{"formula": "pseudobrookite-type Al2TiO5", "case": "ε_biax = +1.5% in the (100) plane, all other strains zero", "xc": "HSE06 hybrid DFT", "theoretical lowest direct band-gap energy E_dir [eV]": 4.985}
{"formula": "Ca2SeTe", "sg": "P4/mmm, tetragonal", "xc": "B1WC", "theoretical lowest direct band-gap energy E_dir [eV]": 2.635}
{"formula": "ZnHfN2", "sg": "R-3m, rhombohedral", "xc": "HSE06 hybrid DFT", "theoretical lowest direct band-gap energy E_dir [eV]": 3.844, "hole eff. mass (directional harmonic avg.) [mₑ]": 0.562}
{"formula": "CdCN2", "sg": "R-3m, rhombohedral", "case": "+1.5% strain along [1-100], no Poisson relaxation", "xc": "r2SCAN meta-GGA", "theoretical lowest direct band-gap energy E_dir [eV]": 2.703}
{"formula": "SrCa5O6", "sg": "C2/m, monoclinic", "case": "-1% equibiaxial strain in (001)", "xc": "N12", "theoretical lowest direct band-gap energy E_dir [eV]": 3.814}
{"formula": "PdSiS3", "sg": "C2/m", "case": "-2.25% uniaxial strain along [010], other dimensions held", "xc": "rVV10", "theoretical lowest direct band-gap energy E_dir [eV]": 1.300}
{"formula": "Li4AgCl5", "sg": "R3m, rhombohedral", "case": "-2% [1-100] uniaxial strain", "xc": "r2SCAN meta-GGA", "theoretical lowest direct band-gap energy E_dir [eV]": 3.199}
{"formula": "Rb2SrCd2O4", "sg": "C2/m, monoclinic", "case": "same cell size and shape as Rb2BaCd2O4", "xc": "DSH", "theoretical lowest direct band-gap energy E_dir [eV]": 4.020}
{"formula": "1T-TiS2", "xc": "HSE06+D3(BJ)", "theoretical lowest direct band-gap energy E_dir [eV]": 1.075}
{"formula": "Cu2O", "sg": "P4_32_12, tetragonal", "xc": "HSE06 hybrid DFT", "theoretical lowest direct band-gap energy E_dir [eV]": 1.161, "experimental value": "Cu2O (Pn-3m): band gap 2.0 eV (0 K)"}
{"formula": "ScSbO4", "sg": "P2_1/c, monoclinic", "xc": "HSE06 hybrid DFT", "theoretical lowest direct band-gap energy E_dir [eV]": 4.086}
{"formula": "LiLa2AuO2Se2", "sg": "P-4m2", "xc": "vdW-DF-C09", "theoretical lowest direct band-gap energy E_dir [eV]": 1.365}
{"formula": "ilmenite-type CaSnO3", "case": "-3% strain along [11-20], no Poisson relaxation", "xc": "r²SCAN+D3(BJ)-ATM", "theoretical lowest direct band-gap energy E_dir [eV]": 4.332}
{"formula": "ScGa2AlN4", "sg": "Cmmm", "xc": "GW (G0W0 from r²SCAN)", "theoretical lowest direct band-gap energy E_dir [eV]": 1.638}
{"formula": "SnSi2", "sg": "I-4m2", "xc": "B3LYP", "theoretical lowest direct band-gap energy E_dir [eV]": 1.514}
{"formula": "MgZnK2F6", "sg": "Fm-3m", "case": "on the lattice of MgZnTl2F6", "xc": "GGA-PBEsol", "theoretical lowest direct band-gap energy E_dir [eV]": 5.358}
{"formula": "PtTeI2", "sg": "P2_1/m, monoclinic", "xc": "evGW@r²SCAN", "theoretical lowest direct band-gap energy E_dir [eV]": 1.707}
{"formula": "In2AlGaS4", "sg": "Cm, monoclinic", "case": "-0.5% equibiaxial strain in (010)", "xc": "DD-r²SCANH", "theoretical lowest direct band-gap energy E_dir [eV]": 2.165}
{"formula": "ZnTe", "sg": "F-43m", "case": "-0.5% biaxial strain in the (001) plane", "xc": "HSE06 hybrid DFT", "theoretical lowest direct band-gap energy E_dir [eV]": 2.260, "experimental value": "unstrained ZnTe (F-43m): band gap 2.2 eV (approximate)"}
{"formula": "MgO2", "sg": "Pa-3, cubic", "case": "-2% equibiaxial strain in (001)", "xc": "r²SCAN+rVV10", "theoretical lowest direct band-gap energy E_dir [eV]": 4.747, "experimental value": "MgO2 (Pa-3): optical gap 4.41 eV (nanostructure, UV-Vis absorption)"}
{"formula": "GaAl2Sb3", "sg": "Imm2, orthorhombic", "xc": "DSH", "theoretical lowest direct band-gap energy E_dir [eV]": 1.738}
{"formula": "MgHgZn2Se4", "sg": "P-4m2", "case": "-4.5% biaxial strain in the (001) plane, other dimensions held", "xc": "HSE06 hybrid DFT", "theoretical lowest direct band-gap energy E_dir [eV]": 1.901, "E_strain [meV atom⁻¹]": 42.38, "half-trace of the in-plane stress tensor (compression negative) [GPa]": -6.532}
{"formula": "HfSn3O8", "sg": "C2/m, monoclinic", "xc": "GGA-PBEsol", "theoretical lowest direct band-gap energy E_dir [eV]": 1.892}
{"formula": "Te2O3F2", "sg": "P-1, triclinic", "case": "+2% equibiaxial strain in (001)", "xc": "HSE06+D3(BJ)", "theoretical lowest direct band-gap energy E_dir [eV]": 4.916, "E_strain [meV atom⁻¹]": 2.401, "half-trace of the in-plane stress tensor (compression negative) [GPa]": 1.257}
{"formula": "Sc3In2GaN6", "sg": "P2/m", "xc": "HSE06 hybrid DFT", "theoretical lowest direct band-gap energy E_dir [eV]": 1.696}
{"formula": "beta-cristobalite SiO2", "sg": "I-42d, tetragonal", "case": "sheared by +1.5% between the [110] and [001] axes", "xc": "GGA-PBEsol", "theoretical lowest direct band-gap energy E_dir [eV]": 5.827, "experimental value": "unstrained SiO2 (P42/mnm): optical gap 8.75 eV (single crystal, 290 K, optical absorption threshold)"}
{"formula": "Bi2S2Se", "sg": "R-3m, rhombohedral", "xc": "DSH", "theoretical lowest direct band-gap energy E_dir [eV]": 1.608}
{"formula": "CsRbO", "sg": "F-43m, cubic", "xc": "r2SCAN meta-GGA", "theoretical lowest direct band-gap energy E_dir [eV]": 2.448}
{"formula": "AgLiSn2Br6", "sg": "R3", "xc": "mTASK", "theoretical lowest direct band-gap energy E_dir [eV]": 4.135}
{"formula": "MgIn2GeN4", "sg": "I-42m, tetragonal", "xc": "HSE06 hybrid DFT", "theoretical lowest direct band-gap energy E_dir [eV]": 1.989, "hole eff. mass (directional harmonic avg.) [mₑ]": 0.401, "arithmetic mean of the Voigt and Reuss shear moduli [GPa]": 73.02, "VRH Young's modulus [GPa]": 189.0, "elastic stiffness coefficient c11 [GPa]": 218.3, "elastic stiffness coefficient c12 [GPa]": 115.0}
{"formula": "SC16 GaAs", "sg": "Pa-3", "case": "+0.75% biaxial strain in the (111) plane", "xc": "HISS", "theoretical lowest direct band-gap energy E_dir [eV]": 0.272, "E_strain [meV atom⁻¹]": 1.339, "half-trace of the in-plane stress tensor (compression negative) [GPa]": 1.336, "experimental value": "unstrained GaAs (cubic, F-43m): band gap 1.42 eV (direct)"}
{"formula": "2H-ZnS", "case": "+2% equibiaxial strain in (10-10)", "xc": "DD-RSH-CAM", "theoretical lowest direct band-gap energy E_dir [eV]": 3.736, "experimental value": "unstrained ZnS (2H, P63mc): band gap 3.91 eV (2 K, gap at Gamma)"}